{"compound": "zinc-blende CdS", "space_group": "F-43m, no. 216", "method": "DFT-PBEsol", "ρ [g/cm3]": 4.856, "average nearest-neighbor distance [Å]": 2.522, "unit cell dimension a [Å]": 5.825, "mean bond length between the S site and its 4 nearest neighbours [Å]": 2.522, "measured": "density 4.82 g/cm³ (cubic), a = 5.818 Å"}
{"compound": "wurtzite CuCl", "space_group": "P63mc", "system": "-0.8% uniaxial strain along [1-100]", "method": "PET-OMAD-S+D3(BJ) (machine-learned potential)", "minimum optical phonon frequency ω_min at the Γ point (imaginary modes negative) [cm⁻¹]": 21.37}
{"compound": "Mo4Se5Te3", "space_group": "Pm, no. 6", "method": "rev-vdW-DF2", "remark": "doubtful", "effective mass of electrons [mₑ]": 0.74}
{"compound": "löllingite-type RuAs2", "system": "+1% uniaxial strain along [010]", "method": "DFT-PBEsol", "minimum optical phonon frequency ω_min at the Γ point (imaginary modes negative) [cm⁻¹]": 128.8}
{"compound": "In4YAl3N8", "space_group": "Cm", "method": "HSE06@PBE", "calculated electronic band gap [eV]": 1.85}
{"compound": "rutile MgF2", "space_group": "P42/mnm", "system": "at 10 GPa", "method": "GW (G0W0@PBE)", "calculated minimum vertical band gap [eV]": 12.07, "measured": "MgF2 (P42/mnm) at ambient pressure: band gap 12.2 eV"}
{"compound": "PbGeBr2I2", "space_group": "R-3m, no. 166", "method": "DFT (LDA)", "calculated minimum vertical band gap [eV]": 1.104}
{"compound": "Pb2SeTe", "space_group": "Pm, no. 6", "method": "MACE-MPA-0 (machine-learned potential)", "V/N [Å3/atom]": 32.8}
{"compound": "Ba4VMo2O12", "space_group": "C2/m, no. 12", "method": "PBE+U", "heat of formation [eV atom⁻¹]": -2.79}
{"compound": "CuGaSTe", "space_group": "R3m", "system": "-2% uniaxial strain along [0001]", "method": "DFT-PBEsol", "minimum optical phonon frequency ω_min at the Γ point (imaginary modes negative) [cm⁻¹]": 42.08}
{"compound": "baddeleyite-type TiO2", "space_group": "P21/c", "system": "-1% biaxial strain in the (010) plane", "method": "DFT-PBEsol", "remark": "doubtful", "harmonic average of the effective mass of holes over crystal directions [mₑ]": 1.291, "measured": "unstrained TiO2 (anatase, I41/amd): hole mass 0.8 m_e"}
{"compound": "Cd2SSe", "space_group": "R3m", "system": "-2% biaxial strain in the (0001) plane", "method": "DFT-PBEsol", "V/N [Å3/atom]": 25.9}
{"compound": "LiInOTe", "space_group": "Pmm2, no. 25", "method": "DFT (LDA)", "heat of formation [eV atom⁻¹]": -1.07}
{"compound": "L12 TiZn3", "space_group": "Pm-3m", "method": "DFT-PBE", "DOS within ~0.2 eV of E_F [states/eV per atom]": 0.771, "average v_F [10⁵ m/s]": 3.647, "G_VRH [GPa]": 54.13, "Young's modulus (Voigt–Reuss–Hill average) [GPa]": 139.0, "elastic tensor component C11 [GPa]": 142.0, "elastic tensor component C12 [GPa]": 90.01}
{"compound": "BaPbZr2O6", "space_group": "P4/mmm, no. 123", "system": "+3% uniaxial strain along [110], other dimensions held", "method": "PET-OMat-S (machine-learned potential)", "energy difference ΔE with respect to the unstrained lattice [meV atom⁻¹]": 10.35, "applied uniaxial stress (σ > 0 for tension) [GPa]": 7.178}
{"compound": "CdZn3O4", "space_group": "Cm", "method": "DFT-PBE", "harmonic average of the effective mass of holes over crystal directions [mₑ]": 0.255}
{"compound": "GdCuPb", "space_group": "P6_3/mmc, no. 194", "method": "SevenNet-l3i5 (machine-learned potential)", "V/N [Å3/atom]": 23.4}
{"compound": "LaHf3Bi5", "space_group": "P-62m", "system": "at 3 GPa", "method": "DFT-PBE", "ΔV/V [%]": -7.008}
{"compound": "Ga2PAs", "space_group": "Cm, no. 8", "system": "-3% biaxial strain in the (100) plane", "method": "DFT-PBEsol", "harmonic average of the effective mass of holes over crystal directions [mₑ]": 0.173, "energy difference ΔE with respect to the unstrained lattice [meV atom⁻¹]": 21.28, "average in-plane stress (σ_xx + σ_yy)/2 (tensile > 0) [GPa]": -5.327}
{"compound": "Li2AgSbO4", "space_group": "P-6m2, no. 187", "method": "PET-MAD-S 1.6 (machine-learned potential)", "elastic tensor component C11 [GPa]": 19.48, "elastic tensor component C12 [GPa]": 251.5, "elastic tensor component C13 [GPa]": 35.34, "elastic tensor component C33 [GPa]": 60.75, "elastic tensor component C44 [GPa]": 5.97}
{"compound": "TaNbO5", "space_group": "P21/m", "system": "+2.25% shear strain between [010] and [100]", "method": "DFT-PBEsol", "calculated minimum vertical band gap [eV]": 2.821}
{"compound": "Co3NiSi8", "space_group": "R-3m, no. 166", "system": "at 5 GPa", "method": "DFT-PBE", "calculated electronic band gap [eV]": 0.00}
{"compound": "RuCo2NiSi8", "space_group": "R3m, no. 160", "system": "-4.5% uniaxial strain along [11-20]", "method": "DFT-r2SCAN", "unit cell dimension a [Å]": 3.812, "c [Å]": 38.66, "ρ [g/cm3]": 5.346, "average nearest-neighbor distance [Å]": 2.289, "shortest Si–neighbor distance in the first coordination shell [Å]": 2.237, "longest center-to-vertex distance in the Si coordination polyhedron [Å]": 2.892}
{"compound": "W3NbS5Se3", "space_group": "P3m1", "method": "rev-vdW-DF2", "heat of formation [eV atom⁻¹]": -0.86}